Task: estimate the r²SCAN result for tetragonal H3Pd2Rb3 (space group I4/mmm).
Answer: volume per atom 22.9 Å3/atom

Task: estimate the r2SCAN+U result for rhombohedral CrFeO6Rh2 (space group R3).
Answer: volume per atom 10.3 Å3/atom

Task: estimate the r2SCAN+rVV10 result for tetragonal CrRbSb (space group P4/nmm).
Answer: volume per atom 31.6 Å3/atom

Q: What does r²SCAN give for W3B (space group Pnma) (no spin)?
A: The volume per atom is 13.3 Å3/atom.

Task: estimate the GGA-PBE result for tetragonal LaN2V (space group P4/nmm).
Answer: volume per atom 13.7 Å3/atom

Q: What does r²SCAN give for Na2NiSe2 (space group Cmc21)?
A: The volume per atom is 21.2 Å3/atom.

Task: estimate the r²SCAN result for Cs2TlSrBr5 (space group P21).
Answer: volume per atom 43.6 Å3/atom

Q: What does GGA-PBE give for cubic Br6Cs2Hf?
A: The volume per atom is 39.4 Å3/atom.

Q: What does r²SCAN give for orthorhombic AuCa2Ge2Zn (space group Pmc21)?
A: The volume per atom is 20.7 Å3/atom.

Task: estimate the r²SCAN result for trigonal NiRhSe2 (space group P-3m1).
Answer: volume per atom 16.5 Å3/atom

Q: What does r2SCAN+rVV10 give for KLiNb2O6 (space group P-3)?
A: The volume per atom is 14.7 Å3/atom.

Task: estimate the r²SCAN result for tetragonal BeMoO4 (space group I-4).
Answer: volume per atom 19.2 Å3/atom

Q: What does r²SCAN give for orthorhombic B4FeOs (space group Pmn21)?
A: The volume per atom is 8.1 Å3/atom.

Q: What does HSE06 give for hexagonal Ag2O4Pd3 (space group P6/mmm)?
A: The volume per atom is 20.2 Å3/atom.

Task: estimate the r²SCAN result for PbGe2O6 (space group C2/m).
Answer: volume per atom 11.3 Å3/atom

Task: estimate the r2SCAN+U result for orthorhombic CrGeMnO6 (space group Pna21).
Answer: volume per atom 9.2 Å3/atom

Task: estimate the r2SCANh result for tetragonal double perovskite O6Sr2WZn.
Answer: volume per atom 12.4 Å3/atom
In experiments on O6Sr2WZn (Fm-3m), the volume is 12.59 Å³/atom (diffraction).

Task: estimate the r2SCAN0 result for monoclinic BFKO4P (space group Cc).
Answer: volume per atom 12.7 Å3/atom

Task: estimate the GGA-PBE result for tetragonal I6K2Pt (space group P4/mnc).
Answer: volume per atom 40.2 Å3/atom
When I6K2Pt (P4/mnc) is measured, the volume is 37.90 Å³/atom (diffraction).

Q: What does HSE06 give for trigonal Cl6Ni2Pd (space group P-3m1)?
A: The volume per atom is 24.1 Å3/atom.

Task: estimate the GGA-PBE result for Cl6Cs2GdLi double perovskite.
Answer: volume per atom 30.4 Å3/atom

Task: estimate the r²SCAN result for tetragonal Ag2BaS4Si (space group I-42m).
Answer: volume per atom 23.1 Å3/atom

Q: What does rev-vdW-DF2 give for rhombohedral GeI6Ti (space group R-3)?
A: The volume per atom is 38.9 Å3/atom.

Task: estimate the r2SCAN+U result for CeU2O7 (space group Imm2).
Answer: volume per atom 12.1 Å3/atom

Task: estimate the r²SCAN result for trigonal Ag3F10Zr (space group P-3m1).
Answer: volume per atom 14.8 Å3/atom

Task: estimate the r2SCAN+D4 result for rhombohedral Ag2S (space group R-3m).
Answer: volume per atom 22.9 Å3/atom
When Ag2S (P21/c) is measured, the volume is 18.90 Å³/atom (diffraction).

Q: What does r2SCAN+U give for orthorhombic AuF4Li (space group Fddd)?
A: The volume per atom is 13.8 Å3/atom.
As measured, AuF4Li (C2/c) has a volume of 12.22 Å³/atom (diffraction).

Task: estimate the PBE+U result for AlCr2WO8 (space group Imm2).
Answer: volume per atom 10.2 Å3/atom

Q: What does r²SCAN give for rhombohedral Al2C3TiV4 (space group R-3m)?
A: The volume per atom is 11.5 Å3/atom.

Task: estimate the r²SCAN result for cubic Be4ScZr (space group F-43m).
Answer: volume per atom 13.0 Å3/atom

Q: What does r2SCANh give for Hf3TiO8 (space group P-43m)?
A: The volume per atom is 10.7 Å3/atom.

Task: estimate the r²SCAN result for orthorhombic Be2Ge2O7Pb (space group Pmn21).
Answer: volume per atom 11.7 Å3/atom